crystal; space group; system; functional; remark; result; expt.
Co3NiGeSi3; No. 146; on the lattice of Co3PtGeSi3; PBEsol; -; DOS near E_F (about ±0.2 eV) 0.440 states/eV per atom; -
tetragonal thallium indium ditelluride; No. 140; +1.5% shear strain between [100] and [001]; PBEsol; -; orientationally averaged effective hole mass (harmonic average) 0.421 m_e; -
ordered TaAs0.5P0.5; No. 187; -; PBE; -; DOS near E_F (about ±0.2 eV) 0.147 states/eV per atom; -
wurtzite gallium arsenide; No. 186; -; PBE; -; "elastic stiffness c33 138.7 GPa; elastic stiffness c44 32.38 GPa; Voigt-Reuss-Hill Poisson ratio ν_VRH 0.231; Vickers hardness (empirical model) 6.033 GPa; longitudinal acoustic velocity (polycrystalline average) 4.748 km/s; speed of sound (shear waves, polycrystal) 2.809 km/s"; GaAs (F-43m): Poisson's ratio = 0.24, Knoop hardness = 750 kgf/mm², or 7.35 GPa (300 K), longitudinal speed of sound = 5150 m/s, transverse speed of sound = 3.35 km/s (single crystal, 300 K, piezoelectrically active shear mode)
ordered Cd0.2Hg0.8Se; No. 119; -; Stillinger-Weber (force field); -; average volume per atom 28.1 Å³ per atom; -
WMoN2; Pmma; +2.4% biaxial strain in the (010) plane; PBE; -; "longest Mo–neighbour distance in the first coordination sphere 2.239 Å; (010) out-of-plane strain -1.613 %"; -
SnSiO4; Cmmm; -1% biaxial strain in the (001) plane; PBEsol; -; "longest Si–neighbour distance in the first coordination sphere 1.869 Å; (001) out-of-plane strain 0.693 %"; -
cobalt pentlandite (Co9S8); -; +1.5% biaxial strain in the (001) plane; PBE; -; "crystal density 5.466 g/cm^3; mean nearest-neighbor separation 2.153 Å; minimum first-shell distance around S 2.110 Å; longest S–neighbour distance in the first coordination sphere 2.396 Å; (001) out-of-plane strain -1.073 %"; unstrained Co9S8 (pentlandite, Fm-3m): density = 5.34 g/cm³ (X-ray cell)
Mo2CoS4; No. 12; -1% biaxial strain in the (010) plane; PBE; -; "cell parameter a 12.26 Å; b lattice parameter 3.223 Å; c 5.861 Å; crystal density 5.983 g/cm^3; mean nearest-neighbor separation 2.320 Å; minimum first-shell distance around Co 2.287 Å"; Mo2CoS4 (C2/m): a = 13.091, b = 3.277, c = 5.897 Å (diffraction, on the paper's own axes)
NaLiIr2O4; P2/m; +2.4% biaxial strain in the (010) plane; HSE06@PBE; -; calculated minimum direct band gap 2.844 eV; -
Ag2MnGeTe4; I-42m; -; PBE; not the ground state; magnetic moment 0.59 μ_B/atom; -
zinc-blende cadmium selenide; -; -; PET-OMat-S (machine-learned potential); -; "G_H 15.26 GPa; polycrystalline Young's modulus (Hill) 41.06 GPa; elastic stiffness c11 56.22 GPa; elastic stiffness c12 38.39 GPa; elastic stiffness c44 21.86 GPa"; "CdSe (F-43m): Young's modulus = 53 GPa (film, on GaSb (211)B substrate, nanoindentation); CdSe (P63mc): shear modulus = 15.3 GPa"
GaSe; -; sheet, on the lattice of GaTe; PBE+D3(BJ); -; calculated minimum direct band gap 1.235 eV; -
BeSiP2; No. 187; -; rev-vdW-DF2; -; ΔH_f 0.39 eV/atom; -
calcite-type gallium borate; No. 167; -; PBE; -; minimum optical phonon frequency ω_min at the Γ point (imaginary modes negative) 198.8 cm-1; -
zirconium ditelluride; No. 164; +1.5% biaxial strain in the (0001) plane; optB88-vdW; -; minimum optical phonon frequency ω_min at the Γ point (imaginary modes negative) 99.78 cm-1; -